Calculations on tetragonal NbPt$_2$ (space group I4/mmm) with r2SCAN meta-GGA (remark: without LO-TO splitting) yield an ω$_{max}$(Γ) of 171 cm⁻¹. With HSE06 hybrid DFT, we obtain for orthorhombic ScSn (space group Cmcm) (remark: without LO-TO splitting) an ω$_{max}$(Γ) of 232 cm⁻¹. Calculations on cubic Ti$_3$Rh (space group Pm-3m) with PET-OMat-S (machine-learned potential) (remark: without LO-TO splitting) yield an ω$_{max}$(Γ) of 292 cm⁻¹. Calculations on PdSnF6 (space group R-3) with PET-MAD-S 1.6 (machine-learned potential) (remark: without LO-TO splitting) yield an ω$_{max}$(Γ) of 528 cm⁻¹. In the lab, NbTe2 (monoclinic distorted 1T, C2/m) at ambient pressure shows a highest zone-centre phonon of 254.1 cm⁻¹ (Raman spectroscopy). With optB88-vdW, we obtain for 1T-NbTe$_2$ (P = 2 GPa) (remark: without LO-TO splitting) an ω$_{max}$(Γ) of 250 cm⁻¹. With r2SCAN meta-GGA, we obtain for rhombohedral ordered Sn$_{0.1}$Ge$_{0.3}$Si$_{0.6}$ (space group R3m) (biaxially strained by +1.2% in the (0001) plane) (remark: without LO-TO splitting) an ω$_{max}$(Γ) of 478 cm⁻¹. Calculations on hexagonal Li$_5$Ag (space group P-62m) with HSE06 hybrid DFT (remark: without LO-TO splitting) yield an ω$_{max}$(Γ) of 361 cm⁻¹. With r2SCAN meta-GGA, we obtain for trigonal Si$_5$C (space group P3m1) (remark: without LO-TO splitting) an ω$_{max}$(Γ) of 737 cm⁻¹. With SevenNet-l3i5 (machine-learned potential), we obtain for cubic CuGaSn (space group F-43m) (remark: without LO-TO splitting) an ω$_{max}$(Γ) of 131 cm⁻¹. Calculations on rhombohedral KHBr$_2$ (space group R-3m) with HSE06 hybrid DFT (remark: without LO-TO splitting) yield an ω$_{max}$(Γ) of 706 cm⁻¹. Calculations on NiRu3 (space group C2/m) with r2SCAN meta-GGA (remark: without LO-TO splitting) yield an ω$_{max}$(Γ) of 230 cm⁻¹. With r2SCAN meta-GGA, we obtain for tetragonal Sr$_2$NbO$_4$ (space group I4/mmm) (uniaxially strained by +2% along [110], zero transverse strain) (remark: without LO-TO splitting) an ω$_{max}$(Γ) of 592 cm⁻¹. Measurements on unstrained ZrS2 (P-3m1) find a highest zone-centre phonon of 335 cm⁻¹ (Raman at room temperature). Calculations on hexagonal ZrS$_2$ (space group P6$_3$mc) (+2% strain applied along the [11-20] axis) with PET-OMat-S+D3(BJ) (machine-learned potential) (remark: without LO-TO splitting) yield an ω$_{max}$(Γ) of 343 cm⁻¹. Calculations on ThTeF2 (space group Pmmn) (-1.6% uniaxial strain along [001]) with PET-OMat-S (machine-learned potential) (remark: without LO-TO splitting) yield an ω$_{max}$(Γ) of 367 cm⁻¹. With PET-OMAD-S (machine-learned potential), we obtain for Ta2Co (space group I4/mcm) (+2% biaxial strain in the (110) plane, other dimensions held) (remark: without LO-TO splitting) an ω$_{max}$(Γ) of 269 cm⁻¹. Calculations on chalcopyrite CdGeP2 (space group I-42d) with r2SCAN meta-GGA (remark: without LO-TO splitting) yield an ω$_{max}$(Γ) of 383 cm⁻¹. Calculations on rhombohedral K$_2$RbScI$_6$ (space group R3) with SevenNet-l3i5 (machine-learned potential) (remark: without LO-TO splitting) yield an ω$_{max}$(Γ) of 181 cm⁻¹. With r²SCAN+D3(BJ), we obtain for TiSnPtS6 (space group R3) (remark: without LO-TO splitting) an ω$_{max}$(Γ) of 336 cm⁻¹. Calculations on monoclinic InGa$_2$PAs$_2$ (space group Cm) with PET-OMat-S (machine-learned potential) (remark: without LO-TO splitting) yield an ω$_{max}$(Γ) of 331 cm⁻¹. With optB88-vdW, we obtain for Ba2CaScSb2 (space group P-4m2) (remark: without LO-TO splitting) an ω$_{max}$(Γ) of 198 cm⁻¹. Calculations on Y4FeRuNi2 (space group I4/mmm) ((110)-plane biaxial strain: -2.25%) with r2SCAN meta-GGA (remark: without LO-TO splitting) yield an ω$_{max}$(Γ) of 230 cm⁻¹. With DFT (PBEsol), we obtain for triclinic BaB$_2$SiTe$_6$ (space group P1) (remark: without LO-TO splitting) an ω$_{max}$(Γ) of 556 cm⁻¹. With PET-OMAD-S (machine-learned potential), we obtain for rhombohedral AgAl$_4$ (space group R-3m) (-1% strain applied along the [11-20] axis) (remark: without LO-TO splitting) an ω$_{max}$(Γ) of 320 cm⁻¹. With PET-OMat-S (machine-learned potential), we obtain for NiCuAl (space group Cmcm) (remark: without LO-TO splitting) an ω$_{max}$(Γ) of 330 cm⁻¹. Calculations on trigonal ordered GaP$_{0.5}$As$_{0.25}$Sb$_{0.25}$ (space group P3m1) (+2% strain applied along the [1-100] axis) with r2SCAN meta-GGA (remark: without LO-TO splitting) yield an ω$_{max}$(Γ) of 364 cm⁻¹. Calculations on hexagonal RbScO$_2$ (space group P6$_3$/mmc) (P = 6 GPa) with r2SCAN meta-GGA (remark: without LO-TO splitting) yield an ω$_{max}$(Γ) of 627 cm⁻¹. With optB88-vdW, we obtain for D022 NbAl3 (space group I4/mmm) (-1.6% biaxial strain in the (110) plane) (remark: without LO-TO splitting) an ω$_{max}$(Γ) of 361 cm⁻¹. Calculations on hexagonal Rh$_4$CuAl$_5$ (space group P-6m2) with DFT (PBEsol) (remark: without LO-TO splitting) yield an ω$_{max}$(Γ) of 379 cm⁻¹. Calculations on full-Heusler FeCo$_2$Ge (+1.2% strain applied along the [110] axis) with HSE06 hybrid DFT (remark: without LO-TO splitting) yield an ω$_{max}$(Γ) of 255 cm⁻¹. With HISS, we obtain for tetragonal ZrGeSb (space group P4/nmm) (+2% strain applied along the [001] axis) (remark: without LO-TO splitting) an ω$_{max}$(Γ) of 213 cm⁻¹. With DFT (PBEsol), we obtain for tetragonal LiCa$_2$PSe (space group P4/mmm) (biaxially strained by -3% in the (001) plane) (remark: without LO-TO splitting) an ω$_{max}$(Γ) of 709 cm⁻¹. With PET-OMat-S+D3(BJ) (machine-learned potential), we obtain for tetragonal NaLiSe (space group P4/nmm) (remark: without LO-TO splitting) an ω$_{max}$(Γ) of 422 cm⁻¹.